Task: estimate the DFT (LDA) result for KIrS2 [R3m, #160].
Answer: volume 19.1 Å³/atom

Q: What does r2SCAN+rVV10 give for SrPb3S4 [R-3m, #166] (under uniaxial strain of +1% in the [1-100] direction, other dimensions fixed)?
A: The energy relative to the unstrained cell is 0.813 meV/atom and the uniaxial stress, positive in tension is 0.972 GPa.

Q: What does r2SCAN+rVV10 give for BN [P-6m2] (remark: doubtful)?
A: The mean lattice thermal conductivity at 300 K is 237.3 W/(m K), the lattice thermal conductivity across the c axis at 300 K is 353.1 W/(m K), the lattice thermal conductivity along the c axis at 300 K is 5.543 W/(m K) and the mean lattice thermal conductivity at 300 K with a single isotope of each element is 297.8 W/(m K).
In the lab, BN (cubic, F-43m) shows a thermal conductivity of 6 W/(cm K), or 600 W/(m K) (polycrystal). In the lab, BN (h-BN, P63/mmc) shows a thermal conductivity of 602 W/(m K) (in the basal plane, 298 K, trilayer, uncertainty 247). In the lab, BN (hexagonal (α-BN), P63/mmc) shows a thermal conductivity of 2.9 W/(m K) (along c).

Q: What does SOGGA11 give for FeSi-type ruthenium monosilicide [P213, #198] (+1% strain applied along the [110] axis)?
A: The lowest optical phonon at the zone centre (negative if imaginary) is 166.1 cm⁻¹.

Task: estimate the DFT-PBEsol result for TaIr5 [Cmmm] (+1.5% biaxial strain in the (001) plane).
Answer: density of states within about 0.2 eV of the Fermi level 0.638 states/eV per atom, energy relative to the unstrained cell 12.24 meV/atom and mean in-plane stress, positive in tension 8.764 GPa

Q: What does DFT-r2SCAN give for wurtzite-derived Mg2PN3 (under uniaxial strain of +1% in the [001] direction, other dimensions fixed) (remark: without LO-TO splitting)?
A: The top optical phonon is 997 cm-1.

Task: estimate the DFT-PBEsol result for Mg7S3SeTe3 [R3m, #160].
Answer: volume 27.4 Å³/atom

Task: estimate the DFT-PBEsol result for ordered Cd0.75Hg0.25Se0.5Te0.5 [P3m1, #156].
Answer: elastic constant C44 11.96 GPa, Poisson's ratio (Hill average) 0.363, longitudinal speed of sound in a polycrystal 3.178 km/s, transverse speed of sound in a polycrystal 1.474 km/s and elastic Debye temperature 157.0 K

Task: estimate the HSEsol result for AgInAu2Sn2 [R3m, #160].
Answer: calculated band gap 0.00 eV

Q: What does r2SCAN+D3(BJ) give for Ge3S5Se [Cm, #8]?
A: The lowest optical phonon at the zone centre (negative if imaginary) is 75.39 cm⁻¹.

Q: What does PBEsol+D3(BJ)+SOC give for BaMgPH [P63mc]?
A: The lowest optical phonon at the zone centre (negative if imaginary) is 70.33 cm⁻¹.

Task: estimate the r2SCAN+D3(BJ) result for TaVWRu [P4mm, #99] (-4.5% strain applied along the [110] axis).
Answer: density of states within about 0.2 eV of the Fermi level 0.422 states/eV per atom, mean Fermi velocity 3.715 10⁵ m/s, energy relative to the unstrained cell 27.47 meV/atom and uniaxial stress, positive in tension -12.84 GPa

Task: estimate the vdW-DF-cx result for Cu3Au-type HfIr3 (2 GPa).
Answer: volume 15.1 Å³/atom
As measured, HfIr3 (Pm-3m) at ambient pressure has a volume of 15.23 Å³/atom (diffraction).

Q: What does DFT-PBEsol give for Sc5Y3N8 [R-3m]?
A: The shear modulus (Hill average) is 143.9 GPa, the Young's modulus (Hill average) is 345.9 GPa, the elastic constant C11 is 380.2 GPa, the elastic constant C12 is 99.63 GPa, the elastic constant C13 is 95.40 GPa and the elastic constant C33 is 395.9 GPa.

Q: What does PET-OMat-S (machine-learned potential) give for Ti4FeNi [P4/mmm, #123]?
A: The shear modulus (Hill average) is 60.32 GPa, the Young's modulus (Hill average) is 158.2 GPa, the elastic constant C11 is 245.8 GPa, the elastic constant C12 is 83.04 GPa, the elastic constant C13 is 103.8 GPa and the elastic constant C33 is 190.5 GPa.

Task: estimate the DFT-PBEsol result for NaGaGeO4 [I-4].
Answer: energy of formation -1.88 eV/atom

Task: estimate the DFT-r2SCAN result for Pb2CdSSe2 [Imm2, #44] (remark: doubtful).
Answer: mean electron mass 0.23 m_e

Task: estimate the r2SCAN+D3(BJ) result for molybdenum(IV) oxide [R3m, #160] (remark: without LO-TO splitting).
Answer: top optical phonon 734 cm-1
In experiments on MoO2 (monoclinic, P21/c), the highest zone-centre phonon is 740 cm⁻¹ (film, Raman spectroscopy).

Q: What does DD-r2SCANH give for ZrSHBr [Cm, #8]?
A: The calculated band gap is 3.26 eV.

Q: What does PET-OMat-S (machine-learned potential) give for La2Ir3Ge [R-3m, #166] (remark: without LO-TO splitting)?
A: The top optical phonon is 216 cm-1.

Q: What does PET-MAD-S 1.6 (machine-learned potential) give for 15R-zinc monosulfide [R3m, #160] (+3% biaxial strain parallel to (0001))?
A: The energy relative to the unstrained cell is 16.18 meV/atom and the mean in-plane stress, positive in tension is 4.220 GPa.

Task: estimate the DFT-PBEsol result for In5Al2Sb3As4 [R3m, #160].
Answer: calculated band gap 0.00 eV

Q: What does rVV10 give for H2HgNCl [Pmma] (-0.5% uniaxial strain along [010]) (remark: without LO-TO splitting)?
A: The top optical phonon is 3238 cm-1.

Q: What does AM05 give for RbLi2ScSb2 [P-3m1, #164]?
A: The volume is 26.7 Å³/atom.

Q: What does DFT-PBEsol give for BaPb4SnS6 [C2/m]?
A: The volume is 26.4 Å³/atom.

Task: estimate the HISS result for Zr2Al [I4/mcm, #140].
Answer: volume 21.1 Å³/atom

Q: What does DFT-PBEsol give for ordered In0.125Ga0.875P [R3m, #160]?
A: The energy of formation is -0.37 eV/atom.

Q: What does r2SCAN+D3(BJ) give for Y3Cu2PdIn3 [P-62m, #189]?
A: The calculated band gap is 0.00 eV.

Task: estimate the HSEsol result for lead niobate [C2/m, #12].
Answer: mean electron mass 0.91 m_e

Q: What does PET-OMAD-S (machine-learned potential) give for SrRu2P2 [I4/mmm, #139]?
A: The elastic constant C44 is 40.61 GPa, the Poisson's ratio (Hill average) is 0.234, the longitudinal speed of sound in a polycrystal is 4.972 km/s, the transverse speed of sound in a polycrystal is 2.929 km/s and the elastic Debye temperature is 370.9 K.

Q: What does DFT-PBEsol give for KMgZnBO3Cl2 [R3, #146]?
A: The static permittivity is 5.0.

Task: estimate the DFT (LDA) result for NbPd2 [Cmcm, #63].
Answer: calculated band gap 0.00 eV